First-principles data

RS-DDH run on Cs4HClBr2 in P2/m, neutral Br-site vacancy (site 2 of 2), 32-atom cell finished: calculated largest energy gap near the Fermi level = 3.129 eV, calculated HOMO-LUMO gap = 2.042 eV, net spin magnetisation per cell = 1 μB, maximum site-projected spin moment = 0.017 μB
DFT-HSE06 run on ZrGeO4 in I41/a, Li substituting for Ge, 1 in 10 finished: calculated largest energy gap near the Fermi level = 3.617 eV, calculated HOMO-LUMO gap = 0.468 eV, net spin magnetisation per cell = 3 μB, maximum site-projected spin moment = 0.585 μB
DFT-HSE06 run on SnHfSi2O7 in C2, B substitutional on Si, 25% B finished: calculated largest energy gap near the Fermi level = 2.737 eV, calculated HOMO-LUMO gap = 0.000 eV
DFT-HSE06 run on Li2ThAs2 in P-3m1, Te substitutional on As, 1 in 18 finished: calculated largest energy gap near the Fermi level = 1.419 eV, calculated HOMO-LUMO gap = 0.000 eV
DD-RSH-CAM run on ilmenite-type zinc metastannate in R-3, Au substitutional on Sn, 1 in 8 finished: calculated largest energy gap near the Fermi level = 3.703 eV, calculated HOMO-LUMO gap = 3.703 eV, net spin magnetisation per cell = 1 μB, maximum site-projected spin moment = 0.374 μB; vs experimental value: undoped ZnSnO3 (R-3): band gap 3.7 eV (powder, optical absorption)
DFT-HSE06 run on Cs2NbSBr5 in I4mm, O substitutional on S, 1 in 4 finished: calculated largest energy gap near the Fermi level = 2.432 eV, calculated HOMO-LUMO gap = 2.432 eV
DFT-HSE06 run on silicon monotelluride, Al substitutional on Si in a sheet, 1 in 18 finished: calculated largest energy gap near the Fermi level = 0.741 eV, calculated HOMO-LUMO gap = 0.000 eV
DFT-HSE06 run on In7GaP3As5 in P1, neutral P on the As site (site 4 of 5), 32-atom cell finished: calculated largest energy gap near the Fermi level = 0.804 eV, calculated HOMO-LUMO gap = 0.804 eV
DFT-HSE06 run on α-tin monosulfide, Co substitutional on Sn, 1 in 16 finished: calculated largest energy gap near the Fermi level = 1.370 eV, calculated HOMO-LUMO gap = 1.370 eV, net spin magnetisation per cell = 3 μB, maximum site-projected spin moment = 2.552 μB; vs experimental value: undoped SnS (orthorhombic layered, Pnma): band gap 1.15 eV (80 K, optical absorption)
r²SCAN+rVV10 run on lead hafnate in Ima2 finished: calculated largest energy gap near the Fermi level = 2.148 eV, calculated HOMO-LUMO gap = 2.148 eV; vs experimental value: PbHfO3 (perovskite, Pbam): band gap 3.4 eV (optical measurement)
DFT (LDA) run on Cd5ZnS3Se3 in P3m1, neutral Cd vacancy (site 2 of 5), 36-atom cell (remark: doubtful) finished: calculated largest energy gap near the Fermi level = 0.452 eV
DFT-HSE06 run on AgHg2GaS4 in I-42m, Pb substituting for Ag, 1 in 4 finished: calculated largest energy gap near the Fermi level = 0.776 eV, calculated HOMO-LUMO gap = 0.000 eV
HISS run on KGeH3 in Pmn21, neutral H vacancy (site 2 of 2), 40-atom cell (remark: doubtful) finished: calculated largest energy gap near the Fermi level = 2.046 eV
BEEF-vdW run on ScCuSe2 in P3m1, Ni substitutional on Cu, 1 in 9 finished: calculated largest energy gap near the Fermi level = 0.566 eV, calculated HOMO-LUMO gap = 0.000 eV
DFT-HSE06 run on Ba2UNiO6 in Fm-3m, N substitutional on O, 1 in 18 (remark: doubtful) finished: calculated largest energy gap near the Fermi level = 1.203 eV
DFT-HSE06 run on CrAsTe in P213, neutral As on the Cr site, 24-atom cell finished: calculated largest energy gap near the Fermi level = 0.303 eV, calculated HOMO-LUMO gap = 0.303 eV, net spin magnetisation per cell = 21 μB, maximum site-projected spin moment = 3.266 μB
DFT-r2SCAN run on Li2UMo2O10 in P-1, neutral O-site vacancy (site 1 of 5), 30-atom cell finished: calculated largest energy gap near the Fermi level = 1.974 eV, calculated HOMO-LUMO gap = 0.862 eV
r²SCAN+rVV10 run on H3Sn2PCO3Cl2 in P-1, As substitutional on P, 1 in 4 finished: calculated largest energy gap near the Fermi level = 3.691 eV, calculated HOMO-LUMO gap = 3.691 eV
DFT-HSE06 run on niobium oxytriiodide in C2, Zr substitutional on Nb, 1 in 6 finished: calculated largest energy gap near the Fermi level = 1.333 eV, calculated HOMO-LUMO gap = 0.000 eV
DFT-HSE06 run on Zr2TiS6, neutral S-site vacancy (next to 1 Ti and 2 Zr) in a sheet, 27-atom cell finished: calculated largest energy gap near the Fermi level = 1.220 eV, net spin magnetisation per cell = 2 μB, maximum site-projected spin moment = 0.424 μB
DFT-PBEsol run on CsInF3 in R-3 finished: calculated largest energy gap near the Fermi level = 2.855 eV, calculated HOMO-LUMO gap = 2.855 eV
DFT-HSE06 run on silver aluminate in P63/mmc, Fe substitutional on Al, 1 in 8 finished: calculated largest energy gap near the Fermi level = 2.705 eV, calculated HOMO-LUMO gap = 2.705 eV, net spin magnetisation per cell = 5 μB, maximum site-projected spin moment = 4.160 μB; vs experimental value: undoped AgAlO2 (β, cristobalite type): band gap 2.95 eV
MS1 run on LiCa2NTe in P4/mmm, Zn substitutional on Li, 1 in 6 finished: calculated largest energy gap near the Fermi level = 0.771 eV, calculated HOMO-LUMO gap = 0.000 eV
r²SCANh run on Na2InBiI6 in R3, Hf substitutional on Bi, 1 in 4 finished: calculated largest energy gap near the Fermi level = 1.634 eV, net spin magnetisation per cell = 1 μB, maximum site-projected spin moment = 0.691 μB